DD-r²SCANH with spin-orbit coupling run on Sr₂(HSO₄)₂(SO₄) (No. 2) finished: calculated VBM–CBM gap = 9.71 eV
DFT (PBE) run on Ba₂Ni₃Sb₄ (No. 15) finished: calculated VBM–CBM gap = 0.00 eV
HSE06 hybrid DFT run on Cs2WSe4 (Pnma) finished: calculated VBM–CBM gap = 2.26 eV
HSE06 hybrid DFT run on CsLiMoO4 (F-43m) finished: calculated VBM–CBM gap = 6.12 eV [experiment: optical gap = 4.2 eV (single crystal, optical absorption edge)]
r2SCAN meta-GGA run on LaYS₃ (No. 70) finished: calculated VBM–CBM gap = 2.20 eV [experiment: LaYS3 (P21/m): band gap = 2.0 eV (at an unstated temperature)]
r2SCAN meta-GGA run on Li₅AlO₄ (No. 121) finished: calculated VBM–CBM gap = 5.82 eV
r2SCAN meta-GGA run on NiSn (No. 194) finished: calculated VBM–CBM gap = 0.00 eV
r2SCAN meta-GGA run on TaFe₄Al₈ (No. 139) finished: calculated VBM–CBM gap = 0.00 eV
HSE06 hybrid DFT run on BiOF (No. 63) finished: calculated VBM–CBM gap = 4.64 eV [experiment: BiOF (P4/nmm): band gap = 3.6 eV (approximate value)]
DFT (PBE) run on BaSrEr₂Se₃S₂ (No. 36) (remark: 4f levels left out) finished: calculated VBM–CBM gap = 1.44 eV
HSE06 hybrid DFT run on ZrVF₆ (No. 225) finished: calculated VBM–CBM gap = 3.20 eV
an optimally tuned hybrid with spin-orbit coupling run on Rb₃YBr₆ (No. 146) finished: calculated VBM–CBM gap = 7.78 eV
HSE06 hybrid DFT run on LaHSe (No. 194) finished: calculated VBM–CBM gap = 2.93 eV
r2SCAN meta-GGA run on LiBC (P63/mmc) finished: calculated VBM–CBM gap = 0.14 eV
HSE06 hybrid DFT run on Cs₂Pd₃S₄ (No. 69) finished: calculated VBM–CBM gap = 2.35 eV
r2SCAN meta-GGA run on KAgF₃ (No. 14) finished: calculated VBM–CBM gap = 0.00 eV
HSE06 hybrid DFT run on RbPt₂Te₃ (No. 166) finished: calculated VBM–CBM gap = 0.99 eV
r2SCAN meta-GGA run on Mg₂TcH₇ (No. 15) finished: calculated VBM–CBM gap = 3.08 eV
GW (G0W0 from r²SCAN) run on BeHCl (No. 36), start: r²SCAN finished: calculated VBM–CBM gap = 8.74 eV
r²SCANh run on LiZnAl₃P₄ (No. 42) finished: calculated VBM–CBM gap = 2.21 eV
r²SCAN+rVV10 run on AuInSe₂ (No. 115) finished: calculated VBM–CBM gap = 0.00 eV
DD-r²SCANH with spin-orbit coupling run on Ba₂LuF₇ (No. 2) finished: calculated VBM–CBM gap = 11.89 eV
r2SCAN meta-GGA run on SrSiH₂ (No. 62) finished: calculated VBM–CBM gap = 0.00 eV
HSE06 hybrid DFT run on NaClO3 (P213) finished: calculated VBM–CBM gap = 7.52 eV
HSE06 hybrid DFT run on CsCu3TiS4 (P21/m) finished: calculated VBM–CBM gap = 2.52 eV
DD-r²SCANH with spin-orbit coupling run on AgTaO3 (Cmcm) finished: calculated VBM–CBM gap = 3.86 eV
r²SCAN+rVV10 run on Sr2FeSbO6 (Fm-3m) finished: calculated VBM–CBM gap = 1.49 eV
r2SCAN meta-GGA run on SrIrGa (No. 74) finished: calculated VBM–CBM gap = 0.00 eV
r²SCAN+U run on NaFePO₄ (No. 63) finished: calculated VBM–CBM gap = 3.40 eV
r2SCAN meta-GGA run on LiMn₂Ga₂As₄ (No. 5) finished: calculated VBM–CBM gap = 0.00 eV
HSE06 hybrid DFT run on ordered Rb₀.₆Na₀.₄H (No. 71) finished: calculated VBM–CBM gap = 3.63 eV
r²SCAN+rVV10 run on K₂Co(CO₃)₂ (No. 122) finished: calculated VBM–CBM gap = 2.13 eV